Computed values

Calculations on Nb8Ag (space group I4/mmm) (-0.5% biaxial strain in the (001) plane) with r2SCAN yield a volume of 17.9 Å³ per atom. With BEEF-vdW, we obtain for BiMgO3 (space group R-3, No. 148) (-2% biaxial strain in the (10-10) plane) a volume of 13.8 Å³ per atom. Calculations on CdHgSeS (space group Cc) with r2SCAN yield a volume of 27.4 Å³ per atom. Calculations on AlGa2InAs4 (space group Amm2, No. 38) (-2% uniaxial strain along [100]) with HSE06 yield a volume of 24.0 Å³ per atom. Calculations on Be3Sn3Se4Te2 (space group P3m1, No. 156) with HSE06 yield a volume of 28.8 Å³ per atom. With HSE06, we obtain for Mn3Sr2As2O2 (space group I-4m2, No. 119) a volume of 18.4 Å³ per atom. Calculations on Al2In3As2Sb3 (space group R3m, No. 160) with HSE06 yield a volume of 30.0 Å³ per atom. With LDA, we obtain for CuBC4N4 (space group P-43m, No. 215) (+2.4% biaxial strain in the (111) plane) a volume of 15.0 Å³ per atom. With r2SCAN, we obtain for InNiRuZr (space group F-43m, No. 216) a volume of 16.2 Å³ per atom. Experimentally, Fe2B (I4/mcm) at ambient pressure has a volume of 9.24 Å³/atom (diffraction). Calculations on tetragonal Fe2B (at 8 GPa) with HSE12s (remark: doubtful) yield a volume of 9.5 Å³ per atom. As measured, CdCN2 (R-3m) has a volume of 13.10 Å³/atom (diffraction). With PBEsol, we obtain for CdCN2 (space group R-3m, No. 166) a volume of 13.1 Å³ per atom. Calculations on Cr3V2 (space group I4/mmm, No. 139) with r2SCAN+rVV10 yield a volume of 11.9 Å³ per atom.